[B3PW91] rock-salt BaTe (space group Fm-3m): calculated Eg (direct) = 3.142 eV
[PBEsol+D3(BJ)] zincblende InP (space group F-43m), P = 8 GPa: calculated Eg (direct) = 1.306 eV; vs measured: InP (F-43m) at ambient pressure: band gap 1.35 eV (300 K)
[DFT-HSE06] CsAu (space group Pm-3m), +0.5% biaxial strain in the (001) plane: calculated Eg (direct) = 1.531 eV
[PBE+D3(BJ)] AlBAs2 (space group P-4m2), -0.5% strain applied along the [100] axis: calculated Eg (direct) = 0.648 eV
[HSE06@PBE] ZnO (space group F-43m), +4.5% biaxial strain in the (111) plane, other dimensions held: calculated Eg (direct) = 2.149 eV; vs measured: unstrained ZnO (zinc blende, F-43m): band gap 3.27 eV
[GW (G0W0 from PBE)] rocksalt NaCl (space group Fm-3m): calculated Eg (direct) = 8.128 eV; vs measured: band gap 8.5 eV (rock-salt, approximate)
[GW (G0W0 from LDA)] fluorite-type SrCl2: calculated Eg (direct) = 8.057 eV; vs measured: band gap 7.5 eV (Cl K and L2)
[GW (G0W0 from PBE)] ordered Si0.5Ge0.5 (space group Pmma): calculated Eg (direct) = 1.076 eV
[DFT-PBE] rutile SnO2 (space group P42/mnm), +0.75% biaxial strain in the (001) plane: calculated Eg (direct) = 0.578 eV; vs measured: unstrained SnO2 (tetragonal, P42/mnm): band gap 3.6 eV
[DFT-PBEsol] zinc-blende GaAs (space group F-43m), at 2 GPa: calculated Eg (direct) = 0.629 eV; vs measured: GaAs (cubic, F-43m) at ambient pressure: band gap 1.42 eV (direct)
[DFT-HSE06] wurtzite AlN (space group P63mc), +2.4% biaxial strain in the (0001) plane: calculated Eg (direct) = 4.971 eV; vs measured: unstrained AlN (P63mc): band gap 6.28 eV
[DFT-PBE] cubic BiLi3: calculated Eg (direct) = 0.915 eV
[HSE06@PBE] PdRb2C2 (space group P-3m1), in the K2PdC2 lattice: calculated Eg (direct) = 2.653 eV; vs measured: unstrained PdRb2C2 (P-3m1): smallest direct gap 2.77 eV (powder, diffuse reflectance)
[HSE06@PBE] Al2InPAs2 (space group P3m1), in the GaAl2PAs2 lattice: calculated Eg (direct) = 2.078 eV
[PBE0@PBE] Ga3P2Sb (space group I-4m2), in the Ga3P2As lattice: calculated Eg (direct) = 1.975 eV; vs measured: Ga3P2Sb (alloy, F-43m): band gap 1.7 eV (film, spectroscopic ellipsometry)
[GW (G0W0 from PBE)] rocksalt NaBr (space group Fm-3m): calculated Eg (direct) = 6.761 eV; vs measured: band gap 7.5 eV (rock-salt, approximate)
[DFT-r2SCAN] scheelite-type NaO4I (space group I41/a): calculated Eg (direct) = 2.672 eV
[HSE06@PBE] ordered Mg0.5Hg0.5Se (space group P3m1): calculated Eg (direct) = 1.091 eV
[GW (G0W0 from PBE)] B3 BeTe: calculated Eg (direct) = 4.719 eV; vs measured: smallest direct gap 4.2 eV
[HSE06@PBE] fluorite-type SrF2, (001) in-plane biaxial strain of -3.6%, no out-of-plane cell relaxation: calculated Eg (direct) = 9.531 eV
[GW (G0W0 from PBE)] RbO3Cl (space group R3m), on the lattice of RbO3Br: calculated Eg (direct) = 8.816 eV
[DFT-PBEsol] tetragonal SiS2 (space group I-42d): calculated Eg (direct) = 3.006 eV
[GLLB-SC] AlGa2As3 (space group I-4m2): calculated Eg (direct) = 1.602 eV
[HSE06@PBE] layered alpha-AlLiO2, biaxial ε∥ = -0.8%, (11-20) plane: calculated Eg (direct) = 8.495 eV